DFT results

According to r2SCAN+SOC, the SrLa₂Cu₆(101̄0) surface (#191) (6.4 Å film) has a calculated bandgap energy of 0.0 eV.
According to DFT (PBEsol), the (100) surface of CaNiRuGe2 (I-4m2) (4.0 Å film) has a calculated bandgap energy of 0.0 eV.
At the PBEsol+DMFT level, Co (Fm-3m) shows a calculated bandgap energy of 0.0 eV. Experimentally, it has a band gap of 0 eV (A1, metallic, no gap).
At the optB88-vdW level, TiNb₃CN₃ (#160) shows a calculated bandgap energy of 0.0 eV.
At the SOGGA level, Zr₂Ag₂Si₃Ge (#115) shows a calculated bandgap energy of 0.0 eV.
At the optB86b-vdW level, the MnRh₂Al(110) surface (#225) (4.2 Å film) shows a calculated bandgap energy of 0.0 eV.
According to BLYP, RhCo (#141) has a calculated bandgap energy of 0.0 eV.
According to N12-SX, λ-MnO₂ (remark: not the ground state) has a calculated bandgap energy of 2.3 eV. Experiment gives MnO2 (P42/mnm) a band gap of 0.26 eV (powder).
According to r2SCAN meta-GGA, the La₃Ni₄Ga₂(010) surface (#12) (8.4 Å film) has a calculated bandgap energy of 0.0 eV.
According to DFT (PBEsol), a (101̄1)-oriented film of PtAg₂ (about 11 Å thick ({511} on the underlying cubic axes), with Pd for the outermost Ag) has a calculated bandgap energy of 0.0 eV.
At the DFT (PBEsol) level, the Ca₄Mg₅Sc(110) surface (#123) (5.4 Å film) shows a calculated bandgap energy of 0.0 eV.
According to DD-RSH-CAM, Sr₃CaS₄ (#65) has a calculated bandgap energy of 4.1 eV.
At the HISS level, the La₂PdO₂(100) surface (#139) (7.9 Å film) shows a calculated bandgap energy of 0.5 eV.
According to HSE12s+SOC, a (010)-oriented film of TiMo₃ (about 9 Å thick ({110} on the underlying cubic axes), with Nb for the outermost Ti) has a calculated bandgap energy of 0.0 eV.
At the r2SCAN+SOC level, the (10-10) surface of YScIr (P-62m) (12.2 Å film) shows a calculated bandgap energy of 0.0 eV.
According to HISS, a sheet of GeAsSe (C2/m) (1 layer) has a calculated bandgap energy of 1.6 eV.
At the r2SCAN meta-GGA level, SrRhSn (#129) shows a calculated bandgap energy of 0.0 eV.
At the HISS level, Ir (#166) shows a calculated bandgap energy of 0.0 eV. Experimentally, Ir (phase not stated) has a band gap of 0 eV (metallic, no gap).
According to vdW-DF3-opt2, SrCo3Rh2P2 (Cm) has a calculated bandgap energy of 0.0 eV.
At the HSE06 hybrid DFT level, the PbSnS₂(101̄0) surface (#164) (8.3 Å film) (remark: doubtful: the cells may differ in a second way, such as a distortion that only some of them made, so their differences needn't come from the stated change) shows a calculated bandgap energy of 0.8 eV. In the lab, bulk PbSnS2 (Pnma) shows an optical gap of 1.05 eV.
At the HSE06 hybrid DFT level, the EuCoGe₃(100) surface (#107) (6.4 Å film) shows a calculated bandgap energy of 0.0 eV.
At the HSE06 hybrid DFT level, the (100) surface of InAlAsSb (Pmn21) (6.5 Å film) shows a calculated bandgap energy of 1.4 eV.
According to vdW-DF-cx, a (001)-oriented film of NbV₆Mo₂ (about 9 Å thick (on the ordered crystal's own axes), with Ta for the outermost V) has a calculated bandgap energy of 0.0 eV.
At the HSE06 hybrid DFT level, the (010) surface of Ga2Al2NP3 (Cm) (5.5 Å film) shows a calculated bandgap energy of 1.3 eV.
At the HSE06 hybrid DFT level, the Tl₂HgGeTe₄(100) surface (#121) (12.5 Å film) shows a calculated bandgap energy of 1.1 eV.
At the DFT (PBEsol) level, the NiAu₃(110) surface (#123) (8.2 Å film) shows a calculated bandgap energy of 0.0 eV.
At the r2SCAN+SOC level, SrMg₂Rh (#160) shows a calculated bandgap energy of 0.0 eV.
At the BEEF-vdW level, the MgPtO₃(112̄0) surface (#161) (7.7 Å film) (remark: doubtful: the gap is so narrow that the bands may be crossed or inverted) shows a calculated bandgap energy of 0.1 eV.
According to HSE06@PBE, Cd₆S₅Te (#5) has a calculated bandgap energy of 1.6 eV.
At the HSE06 hybrid DFT level, the (10-10) surface of Pb2Sn2SeTe3 (R-3m) (5.1 Å film) shows a calculated bandgap energy of 0.7 eV.
According to HSE06 hybrid DFT, a (110)-oriented film of Pd₈Te (about 12 Å thick, with Cu for the outermost Pd) has a calculated bandgap energy of 0.0 eV.
According to HSE06 hybrid DFT, the AcOH(101̄0) surface (#166) (6.0 Å film) has a calculated bandgap energy of 2.5 eV.